Calculated properties

HISS+SOC run on In6AlGaPtO8 (F-43m) finished: volume = 14.3 A^3/atom
PBEsol run on LiSc2NbN4 (Fmm2) finished: volume = 10.7 A^3/atom
MACE-MPA-0 (machine-learned potential) run on Y2PdGa (Fm-3m) finished: volume = 22.6 A^3/atom
PBEsol run on Ga2NAs (R3m) finished: volume = 16.7 A^3/atom
PBEsol run on Hf2WAl3 (R-3m) finished: volume = 17.2 A^3/atom
PBEsol run on Ba2Lu2CuAgS6 (Amm2) finished: volume = 22.3 A^3/atom
PET-OMat-S (machine-learned potential) run on Mg4Hg4SeSTe6 (Cm) finished: volume = 33.5 A^3/atom
r²SCAN run on Hf5TaW2C8 (P2/m) finished: volume = 11.7 A^3/atom
CHGNet 0.3.0 (machine-learned potential) run on RbCeSe2 (R-3m) finished: volume = 33.5 A^3/atom [measured: volume = 32.86 Å³/atom (153 K, diffraction)]
PBEsol run on K3NaO2 (P-3m1) (remark: doubtful) finished: volume = 26.8 A^3/atom
HSE06 run on Y4Se3STe2 (C2) finished: volume = 31.6 A^3/atom
HSE06 run on Sr4Si3GeF4 (Pm) finished: volume = 20.4 A^3/atom
PET-OMat-S (machine-learned potential) run on ScVAu4 (P4/mmm) finished: volume = 17.7 A^3/atom
PBEsol run on Cu2AgAl3 (P4/mmm) finished: volume = 14.1 A^3/atom
r²SCAN run on CaCuO2 (P4/mmm) finished: volume = 11.7 A^3/atom
r²SCAN run on ZnCdHg6S4Te2Se2 (Cm) finished: volume = 28.2 A^3/atom
PET-MAD-S 1.6 (machine-learned potential) run on Y6CSe3S2 (C2/m) finished: volume = 21.8 A^3/atom
r²SCAN run on La2IrRh2Hg (C2/m) finished: volume = 20.1 A^3/atom
PET-OMat-S (machine-learned potential) run on HfTiVSi2Ge (Pmmn) finished: volume = 15.6 A^3/atom
SevenNet-l3i5 (machine-learned potential) run on BaSr2Sc2O6 (I4/mmm) finished: volume = 16.3 A^3/atom
r2SCAN+D3(BJ) run on Zr2I5Br (Amm2) finished: volume = 37.7 A^3/atom
PBEsol run on LaFeSn3 (I4mm) finished: volume = 23.3 A^3/atom
HSE06 run on Na2HgF4 (C2/m) finished: volume = 15.2 A^3/atom
SevenNet-l3i5 (machine-learned potential) run on MoAs (P-6m2) finished: volume = 16.4 A^3/atom
r²SCAN run on Sc3Ti3Zn7 (R3m) (remark: doubtful) finished: volume = 16.7 A^3/atom
PBEsol run on Pd8Te (I4/mmm) finished: volume = 15.2 A^3/atom
PET-OMat-S (machine-learned potential) run on Sc2Te3 (R-3c) finished: volume = 30.7 A^3/atom [measured: Sc2Te3 (Fddd): volume = 29.41 Å³/atom (298 K, diffraction)]
r²SCAN run on ZnVO3 (Pnma) finished: volume = 9.6 A^3/atom
r²SCAN run on Co2Ni3As2 (Ibam) finished: volume = 11.5 A^3/atom
PET-OMAD-S (machine-learned potential) run on In2Ga6AsPSb6 (Imm2) finished: volume = 28.0 A^3/atom
PBEsol run on MgAl2Nb6C3 (Cm) (remark: doubtful: it relaxed to a cell whose proportions differ from the given one's by over 8%) finished: volume = 14.7 A^3/atom
vdW-DF run on AgAuSn8 (C222) finished: volume = 28.7 A^3/atom